{"formula": "ordered Ga0.6Al0.4Sb", "sg": "R3m", "expt.": "Ga0.6Al0.4Sb (alloy, F-43m): band gap 1.16 eV (300 K, cast ingot, p-type 8.6e17 to 2.8e18 cm-3, optical)", "xc": "LDA", "calculated Eg (direct) [eV]": 0.256}
{"formula": "YInTe2Cl2", "case": "2D sheet, biaxially strained in plane by +1.2%", "xc": "PBEsol", "me* [m₀]": 0.77}
{"formula": "HfSi2O6", "sg": "C222", "xc": "HSE06", "calculated Eg (direct) [eV]": 6.866}
{"formula": "ordered CdS0.25Se0.25Te0.5", "sg": "Pm", "xc": "rev-vdW-DF2", "⟨dNN⟩ (Cd site, 3-fold coordination) [Å]": 2.804}
{"formula": "MoTe2", "case": "2D sheet, uniaxial strain of +0.75% in the sheet plane, transverse to the shortest primitive vector", "xc": "PBE", "a-axis lattice constant [Å]": 3.431, "b [Å]": 6.409, "nearest-neighbor distance averaged over all atoms [Å]": 2.739, "thickness t measured between outermost atomic centres [Å]": 4.119, "shortest Mo–X distance (X in the first shell) [Å]": 2.698, "largest Mo–ligand distance in the first coordination shell [Å]": 2.905}
{"formula": "ordered GaSe0.5S0.5", "case": "2D sheet", "xc": "r2SCAN", "me* [m₀]": 0.48}
{"formula": "tetragonal GeO2", "case": "at a pressure of 5 GPa", "expt.": "GeO2 (P42/mnm) at ambient pressure: volume 9.21 Å³/atom (diffraction)", "xc": "PBEsol", "cell volume per atom [Å^3/atom]": 9}
{"formula": "ordered ZnGe0.5Si0.5N2", "sg": "Pc", "xc": "PBE+D3", "me* [m₀]": 0.26}
{"formula": "Lu2NiSi4O12", "sg": "C2/m", "xc": "PBE+U", "maximum local spin moment [μ_B]": 1.820}
{"formula": "ScNbO4", "sg": "Cmmm", "case": "uniaxial [100] strain of -0.75%", "expt.": "unstrained ScNbO4 (monoclinic wolframite-type, P2/c): band gap 4.8 eV (powder, UV-vis diffuse reflectance)", "xc": "PBE", "calculated Eg (direct) [eV]": 2.248}
{"formula": "ordered Zr0.2Ti0.8N", "sg": "R-3m", "case": "ε_biax = +0.8% in the (10-10) plane", "xc": "PBE", "a-axis lattice constant [Å]": 3.051, "unit-cell parameter c [Å]": 37.74, "theoretical density [g/cm3]": 5.736, "nearest-neighbor distance averaged over all atoms [Å]": 2.147, "shortest Zr–X distance (X in the first shell) [Å]": 2.261, "largest Zr–ligand distance in the first coordination shell [Å]": 2.268}
{"formula": "ordered Na0.5Li2.5Bi", "sg": "P3m1", "xc": "LDA", "cell volume per atom [Å^3/atom]": 21}